Calculated properties

crystal  symmetry  system  theory  result  experimental value
CrMo₃  Immm  (001) in-plane biaxial strain of -1%  DFT (r2SCAN)  longest distance from Mo to its first shell of neighbours 2.692 Å; strain normal to the (001) plane 0.888 %  -
TaS₂H  R3m  -  GW (G0W0 from HSE06)  calculated smallest direct gap 3.354 eV  -
Pt₂ZrHfS₆Se₂  Cm  -  BEEF-vdW  hole mass (harmonic mean over directions) 2.153 m_e; energy of mixing from ZrPtS3Se and HfPtS3Se in the P3m1 structure 0.221 meV/atom  -
InSbS₃  Cmc2₁  uniaxial [010] strain of -1.2%  rVV10  energy relative to the unstrained cell 0.464 meV/atom; uniaxial stress, positive in tension -0.510 GPa  -
GaAl3As2Sb2  P-4m2  -  RS-DDH  calculated band gap 1.44 eV  -
CrInO₂  R3̄m  (112̄0) in-plane biaxial strain of +0.5%  optB88-vdW  net magnetic moment 0.74 μB/atom  -
In3SbTe2  Immm  at 1 GPa  DFT (r2SCAN)  lowest optical phonon at the zone centre (negative if imaginary) 49.69 cm⁻¹  -
zinc diarsenide  Pna2₁  -  DFT (r2SCAN)  volume 23.3 Å³/atom  ZnAs2 (P21/c): volume = 23.29 Å³/atom (diffraction)
beta-TaNO  P2₁/c  (010) in-plane biaxial strain of -0.8%  DFT (PBEsol)  volume 10.5 Å³/atom  unstrained TaNO (P21/c): volume = 10.66 Å³/atom (diffraction)
SrCuF4  I4/mcm  -  HSEsol  calculated band gap 5.13 eV  -
FeCrV₄  P4/mmm  (001) in-plane biaxial strain of -1%  PBEsol+DMFT  largest lasting moment of a d shell in the paramagnet 0.197 μB; largest instantaneous moment of a d shell 1.916 μB; mass enhancement of the quasiparticles 1.280  -
HgCa₂I₄  R3̄m  -  DD-r2SCANH  calculated band gap 4.97 eV  -